As measured, Ca (Fm-3m) has a band gap of 0 eV (a metal, no gap). hcp calcium was studied in TPSS, where its calculated band gap equals 0.00 eV.
Within evGW0@PBEsol, WTiCdO₆ (space group P312) is found to have a calculated band gap of 4.50 eV.